First-principles data

1. MnGaSn [No. 107], +1% biaxial strain in the (001) plane: hybrid DFT (HSE06) calculated bandgap 0.0 eV
2. LiZrPdAl [No. 216]: PET-MAD-S 1.6+D3(BJ) (machine-learned potential) bulk modulus 117 GPa
3. RbGeSbI6 [P312]: vdW-DF2 (remark: doubtful: it relaxed to a cell whose proportions differ from the given one's by over 8%) atomic volume 46 A^3/atom
4. VCuN [P4/nmm], at 12 GPa: r2SCAN-L DOS near EF (about ±0.2 eV) 0.538 states/eV per atom
5. BaS3 [No. 113], +1.5% biaxial strain in the (001) plane, other dimensions held: MACE-MPA-0+D3(BJ) (machine-learned potential) total energy per atom referenced to zero strain 3.342 meV/atom, avg. in-plane stress (+ = tension) 1.375 GPa
6. BaHfN2 [No. 122]: DFT-PBEsol static εr 16
7. Mg4SSe3 [No. 221], +0.8% uniaxial strain along [110]: DFT-PBEsol lowest optical phonon frequency at Γ (imaginary shown as negative) 79.63 cm-1
8. InGaS2 [No. 11], +0.8% biaxial strain in the (010) plane: DFT-PBEsol lowest optical phonon frequency at Γ (imaginary shown as negative) 36.61 cm-1
9. beta-CuAlO2: DFT (r2SCAN) bulk modulus 119 GPa [experiment: CuAlO2 (R-3m): bulk modulus = 200 GPa (high-pressure X-ray diffraction)]
10. SrAlGa4 [No. 191]: PET-OMAD-S (machine-learned potential) shear modulus (VRH average) 20.49 GPa, E_VRH 53.89 GPa, polycrystalline Poisson's ratio ν (Hill average) 0.315, speed of sound (longitudinal, polycrystalline) 3.745 km/s, polycrystalline transverse sound velocity 1.946 km/s, Debye temperature from elastic wave velocities 238.4 K
11. MgCdS2 [No. 156]: DFT (r2SCAN) (remark: without LO-TO splitting) highest phonon wavenumber at q = 0 (without LO–TO splitting) 332 cm-1
12. MgScRh [I4mm]: hybrid DFT (HSE06) atomic volume 18 A^3/atom